Calculated properties

At the r2SCAN level, Pb2ZrTiO6 in Imm2 shows an a-axis length of 5.754 Å, a b lattice parameter of 8.062 Å, a unit-cell parameter c of 5.835 Å and a density ρ of 7.969 g/cm³.
At the PBEsol level, Mg6ZnO7 in C2/m (biaxial ε_∥ = -0.5%, (100) plane) shows a longest Zn–neighbour distance in the first coordination sphere of 2.135 Å and a strain perpendicular to the (100) plane of 0.232 %.
At the AM05 level, B2 AuZn in Pm-3m (shear strain of +4.5% between the [001] and [110] directions) shows a DOS within ~0.2 eV of E_F of 0.243 states/eV per atom and an average Fermi velocity of 14.88 10⁵ m/s.
At the PBE level, LaYAl2O6 in Imm2 shows an E_f of -3.3 eV per atom.
According to MACE-MPA-0 (machine-learned potential), Sn2GeSi in P-4m2 (biaxial ε_∥ = -0.5%, (001) plane) has a strain energy of 0.326 meV/atom and a ⟨σ_∥⟩ (tension positive) of -0.372 GPa.
At the PET-OMAD-S (machine-learned potential) level, YSc2AlN4 in R3m shows an E_f of -1.8 eV per atom.
According to PBE, LiSbF6 in R-3 has a V/N of 15 A^3/atom.
At the PBE level, Ni2InGe in Fm-3m shows an E_f of 0.0 eV per atom.
At the LDA level, WMo3O12 in Pm (shear strain of +0.75% between the [010] and [100] directions) shows an effective mass of electrons of 0.84 mₑ.
According to PBEsol, cesium iodide in Fm-3m (biaxially strained by +3% in the (001) plane, cell otherwise fixed) has a calculated energy gap of 3.8 eV. In experiments on unstrained CsI (Pm-3m), the band gap is 6.1 eV (300 K, Tl-activated scintillator).
At the MACE-MPA-0 (machine-learned potential) level, SnGeSiO6 in P2 shows a lowest ω_opt(Γ) (< 0 if imaginary) of -97.50 cm-1.
At the r2SCAN level, beta-titanium shows a DOS within ~0.2 eV of E_F of 2.224 states/eV per atom and an average Fermi velocity of 3.025 10⁵ m/s.
According to HSEsol, ScSi2NbO8 in I-4m2 has a calculated minimum direct band gap of 4.662 eV.
According to r2SCAN, Ge3Si in P3m1 has a V/N of 22 A^3/atom.
According to PBEsol, K2SeBr6 in Fm-3m (-1% biaxial strain in the (001) plane) has a strain energy of 0.499 meV/atom and a ⟨σ_∥⟩ (tension positive) of -0.237 GPa.
According to PET-MAD-S 1.6 (machine-learned potential), RuCuAl in F-43m has a bulk elastic modulus of 153 GPa.
At the LDA level, Zn5S3SeTe in R3m (remark: doubtful: the gap is so narrow that the bands may be inverted) shows an effective mass of electrons of 0.11 mₑ.
At the PBEsol level, CaPbSn2O6 in Pmm2 (remark: doubtful) shows a directionally averaged hole effective mass (harmonic mean) of 1.960 mₑ.
According to PBE, CsCl-type CoFe has a DOS within ~0.2 eV of E_F of 0.716 states/eV per atom, an average Fermi velocity of 3.909 10⁵ m/s, a degree of spin polarisation around E_F of -56.01 % and a largest single-site spin moment (m_max) of 2.783 μ_B. Measurements on it find an ordered moment of 3 μB (CuZn type, for Fe, ordered state).
According to PBE+D3(BJ), WMoS2Se2 in Cm (under uniaxial strain of +1.2% in the [001] direction) has a directionally averaged hole effective mass (harmonic mean) of 0.736 mₑ, a strain energy of 1.527 meV/atom and a σ_uniaxial (tensile > 0) of 2.315 GPa.
According to optB88-vdW, a sheet of Ti2W2MoS10 (in the Nb2W2MoS10 lattice) has an E_vac − E_VBM of 6.3 eV.
At the PET-OMat-S (machine-learned potential) level, NbAs in I41md shows a second-order elastic constant C44 of 92.95 GPa, a Voigt-Reuss-Hill Poisson ratio ν_VRH of 0.272, an isotropic aggregate V_P of 5.950 km/s, a shear sound speed (polycrystalline) of 3.328 km/s and a Debye temperature (elastic) of 421.9 K. In experiments on it, the Debye temperature is 450 K (Weyl semimetal phase, single crystal, calorimetric, thermal relaxation calorimetry).
According to revPBE, TaNbW2O8 in Pm (under uniaxial strain of +1% in the [001] direction) has a DOS within ~0.4 eV of E_F of 0.388 states/eV per atom.
At the LDA level, Ca6BiSiN2 in Fm-3m (remark: without LO-TO splitting) shows a top zone-centre optical mode of 430 cm-1.
At the r2SCAN+D3(BJ) level, 1T-tin(IV) selenide shows an E_f of -0.4 eV per atom. As measured, SnSe2 (P-3m1) has a formation enthalpy of -124.7 kJ/mol (298 K).
According to PBEsol, ScYGa2O6 in R32 (at 4.5 GPa) has a calculated energy gap of 3.9 eV.
At the MACE-MPA-0 (machine-learned potential) level, Li2NaPb in Fm-3m shows a V/N of 22 A^3/atom.
According to LDA, SiGe in Pmma has a lowest ω_opt(Γ) (< 0 if imaginary) of 101.2 cm-1.
According to PET-OMAD-S (machine-learned potential), KLaTi2O6 in Amm2 (under uniaxial strain of -2% in the [100] direction) has a V/N of 12 A^3/atom.
At the PBEsol level, KEuPd5Ag5 in Cmm2 shows a largest single-site spin moment (m_max) of 6.485 μ_B.
According to PBE, FeCoPdCu in Pmmm (biaxially strained by +3% in the (001) plane, cell otherwise fixed) has a DOS within ~0.2 eV of E_F of 0.863 states/eV per atom, an average Fermi velocity of 2.833 10⁵ m/s, a degree of spin polarisation around E_F of -63.17 % and a largest single-site spin moment (m_max) of 3.009 μ_B.
According to HSEsol, a sheet of GeBi2Te4 (in-plane strain: -1%, biaxial) has a calculated energy gap of 0.8 eV.